First-principles data

Crystal & Symmetry & System & Functional & Remark & Result & experiment \\
\hline
TiS2 & P-3m1, #164 & (0001)-plane biaxial strain: +3% & PBE+D3(BJ) & doubtful & electronic density of states near the Fermi level (within about 0.2 eV) 0.143 states/eV per atom & - \\
Co3PdNi2 & P3m1 & - & EAM (force field) & - & compression modulus 174 GPa & - \\
Al2ZnSnO6 & P-6m2 & on the lattice of Sc2ZnSnO6 & PBEsol & doubtful & electronic density of states near the Fermi level (within about 0.2 eV) 0.070 states/eV per atom & - \\
B1 YN & - & -0.8% uniaxial strain parallel to [110] & PET-OMat-S+D3(BJ) (machine-learned potential) & without LO-TO splitting & maximum zone-center phonon frequency (no LO-TO splitting) 203 cm-1 & - \\
A15 V3Pt & - & - & revPBE & - & electronic density of states near the Fermi level (within about 0.2 eV) 1.384 states/eV per atom & - \\
LuScSi2O7 & C2 & at 8 GPa & SevenNet-0+D3(BJ) (machine-learned potential) & - & V/N 11 Å³ per atom & - \\
Ag3AuCl4 & P-43m & - & GFN1-xTB (tight binding) & without LO-TO splitting & maximum zone-center phonon frequency (no LO-TO splitting) 231 cm-1 & - \\
AuCuSn2 & P-3m1 & +3% biaxial strain in the (0001) plane, other dimensions held & PBEsol & - & electronic density of states near the Fermi level (within about 0.4 eV) 0.356 states/eV per atom; strain energy 20.78 meV/atom; average in-plane stress (tensile positive) 5.256 GPa & - \\
Si3Ge2Sn & P3m1, #156 & biaxially strained by +1% in the (0001) plane, cell otherwise fixed & B3LYP & - & calculated VBM–CBM gap 1.3 eV & - \\
InAuS3 & C2/c, #15 & (100)-plane biaxial strain: +1.2% & r2SCAN & - & calculated VBM–CBM gap 0.7 eV & - \\
Pt3NiGe2Si2 & Pm, #6 & (100)-plane biaxial strain: +2% & PBE & - & electronic density of states near the Fermi level (within about 0.2 eV) 0.331 states/eV per atom; strain energy 6.888 meV/atom; average in-plane stress (tensile positive) 3.123 GPa & - \\
Pb4SnTe5 & I4/mmm, #139 & - & PBE & without LO-TO splitting & maximum zone-center phonon frequency (no LO-TO splitting) 106 cm-1 & - \\
CoAg & P-6m2, #187 & - & LDA & - & electronic density of states near the Fermi level (within about 0.2 eV) 1.356 states/eV per atom; avg. Fermi velocity v_F 2.655 10⁵ m/s; spin polarization near the Fermi level -76.28 %; maximum local spin moment 1.602 μ_B & - \\
GeSiO4 & C2, #5 & biaxially strained by +1.6% in the (001) plane, cell otherwise fixed & HSE06@PBE & - & calculated direct band gap 6.426 eV & - \\
VCr2N3 & R32, #155 & using the VW2N3 cell parameters & TPSS & - & electronic density of states near the Fermi level (within about 0.2 eV) 0.569 states/eV per atom; spin polarization near the Fermi level 68.12 %; maximum local spin moment 1.176 μ_B & - \\
wurtzite ZnS & - & - & PBEsol & - & mass per unit volume 4.203 g/cm³; mean nearest-neighbor separation 2.320 Å; a-axis lattice constant 3.784 Å; c lattice constant 6.210 Å; average distance from the S site to its 4 nearest neighbors 2.321 Å & density 4.09 g/cm³ (wurtzite 2H, X-ray density), a = 3.811, c = 6.234 Å (wurtzite, 300 K) \\
Sr2ZrTiO6 & I4/m & - & PBEsol & doubtful & conduction-band effective mass 0.75 m_e & - \\
W3MoGeSi7 & Cm, #8 & - & r2SCAN+rVV10 & - & electronic density of states near the Fermi level (within about 0.4 eV) 0.109 states/eV per atom & - \\
KBiHf2O6 & Pmm2, #25 & - & r2SCAN & - & V/N 14 Å³ per atom & - \\
CuAl2-type CrSb2 & I4/mcm, #140 & AFM, alternating (100) planes & PBE & - & V/N 20 Å³ per atom & CrSb2 (Pnnm): volume 22.59 Å³/atom (diffraction) \\
body-centered cubic Mo & - & - & PBE & - & V/N 16 Å³ per atom & volume 15.59 Å³/atom (diffraction) \\
Al3PAs2 & P3m1, #156 & (11-20)-plane biaxial strain: +1.5% & PBE & doubtful & conduction-band effective mass 0.34 m_e & - \\
MoNi2Al & Fm-3m, #225 & - & PBE & - & V/N 13 Å³ per atom & - \\
CrGaS2Cl2 & Pmm2, #25 & - & rev-vdW-DF2 & - & net magnetic moment μ 0.5 Bohr magnetons per atom & - \\
Sb2S3 & - & sheet, +1.2% uniaxial strain along a shortest lattice vector & PBE & - & calculated direct band gap 1.038 eV & - \\
MgGeNP & P3m1, #156 & +2% uniaxial strain parallel to [11-20] & LAK & - & calculated VBM–CBM gap 1.8 eV & - \\
WMoSe2Te2 & P3m1, #156 & +4.5% shear, axes [11-20] and [0001] & PBE+D3(BJ) & - & calculated direct band gap 1.190 eV & - \\
AgMnTiO4 & Pnma, #62 & - & PBE+U & - & a-axis lattice constant 9.657 Å; cell parameter along the b axis 6.666 Å; c lattice constant 5.416 Å & - \\
SnGe & F-43m & +3% biaxial strain in the (001) plane, other dimensions held & PET-OMAD-S (machine-learned potential) & without LO-TO splitting & maximum zone-center phonon frequency (no LO-TO splitting) 211 cm-1 & - \\
cubic perovskite BaMoO3 & - & - & PBE+U & - & V/N 14 Å³ per atom & - \\
GaAl3B2N6 & P3m1 & - & PBE & - & V/N 9 Å³ per atom & - \\
SnGe3Si2N8 & Pm & +0.8% biaxial strain in the (001) plane & PBEsol & - & calculated direct band gap 2.157 eV & - \\